r2SCAN+rVV10 predicts that WMo$_2$Se$_6$ (P$\bar{6}$m2) has a formation energy of -0.7 eV/atom.
HSE06 gives Ta3Ru3GeSi2 (P-62m) a calculated band gap of 0.0 eV.
PBEsol gives Ge$_3$Si (P2$_1$/m) (+2% biaxial strain in the (001) plane) a volume of 23 Å³/atom.
PBEsol gives Ta$_2$Nb$_3$Ag (Cmmm) a density of states within about 0.2 eV of the Fermi level of 1.014 states/eV per atom, a shear modulus (Hill average) of 58.18 GPa, a Young's modulus (Hill average) of 158.0 GPa, a Poisson's ratio (Hill average) of 0.358, a longitudinal speed of sound in a polycrystal of 4.699 km/s and a transverse speed of sound in a polycrystal of 2.212 km/s.
HSE06+D3(BJ) predicts that W$_2$VSnS$_8$ (Imm2) (-0.75% biaxial strain in the (010) plane) (remark: doubtful: the cells may be in different spin or electronic states, so their differences needn't come from the stated change) has a magnetic moment of 0.1 μB/atom.
PBEsol gives Co (P4$_1$32) (-1.2% biaxial strain in the (001) plane) a density of states within about 0.4 eV of the Fermi level of 1.046 states/eV per atom, a spin polarisation near the Fermi level of -62.90 %, a largest spin moment on one atom of 1.697 μB, an energy relative to the unstrained cell of 3.401 meV/atom and a mean in-plane stress, positive in tension of -4.438 GPa. In experiments on unstrained Co (phase not stated), the ordered moment is 1.71 μB (for Co, net of 3d and 4s parts, neutron diffraction).
HISS predicts that Ti2Ni4ZnAl (P-3m1) (-2.4% uniaxial strain along [1-100]) has a volume of 13 Å³/atom.
PBEsol gives Fe$_3$In (P6$_3$/mmc) a formation energy of 0.1 eV/atom.
LDA predicts that VRuCoCd (P4mm) has a density of states within about 0.2 eV of the Fermi level of 0.542 states/eV per atom.
PBEsol predicts that B8N2AsP3Sb2 (C2) has an electron effective mass of 0.29 m_e.
PBEsol predicts that NiSiS (Pca21) has a calculated smallest direct gap of 0.557 eV.
r2SCAN predicts that ZrIr2Si (Cmcm) (-1.5% biaxial strain in the (010) plane) has a volume of 15 Å³/atom.
HSE06 predicts that CaFeOTe (P2$_1$/m) (-1% biaxial strain in the (001) plane) has a largest spin moment on one atom of 3.528 μB.
PBEsol gives Mo16AgAu (C2/m) (-1.6% uniaxial strain along [100]) a density of states within about 0.4 eV of the Fermi level of 0.860 states/eV per atom, an energy relative to the unstrained cell of 1.396 meV/atom and a uniaxial stress, positive in tension of -1.801 GPa.
optPBE-vdW predicts that Ti3Ru2Mg3 (P-62m) has a calculated band gap of 0.0 eV.
SOGGA gives CaPt$_4$In$_2$Sn (R$\bar{3}$m) a volume of 18 Å³/atom.
rVV10 predicts that NaNCO (Cm) has an electron effective mass of 0.65 m_e.
LDA predicts that Zr$_3$NbAl$_2$N$_2$ (P3m1) (remark: doubtful: it includes the strain energy of another functional's geometry) has a formation energy of -1.2 eV/atom.
RS-DDH predicts that Ba$_2$Sc$_2$O$_5$ (Pbam) (at 2 GPa) has a calculated smallest direct gap of 4.904 eV and a median energy of the optical transitions of 10.49 eV.
PET-OMAD-S (machine-learned potential) gives Ga$_2$AlP$_3$ (Cm) (-1% biaxial strain in the (010) plane) a volume of 20 Å³/atom.
PBEsol gives SrCaAu$_2$Sn$_2$ (P$\bar{3}$m1) a formation energy of -0.8 eV/atom.
PBEsol gives Mn$_3$Ge (Pm$\bar{3}$m) (spins parallel) a density of states within about 0.2 eV of the Fermi level of 1.130 states/eV per atom, a mean Fermi velocity of 1.836 10⁵ m/s, a spin polarisation near the Fermi level of 61.46 % and a largest spin moment on one atom of 1.693 μB. In experiments on Mn3Ge (P63/mmc), the ordered moment is 2.5 μB (for Mn, roughly, at 100 K, by neutron diffraction, on a powder).
rSCAN predicts that MgZrCd (P4/nmm) has a formation energy of -0.1 eV/atom.
HSE06 gives Zn$_5$Ir$_6$Al (Immm) (+1% uniaxial strain along [100]) a density of states within about 0.4 eV of the Fermi level of 0.372 states/eV per atom, an energy relative to the unstrained cell of 1.249 meV/atom and a uniaxial stress, positive in tension of 3.021 GPa.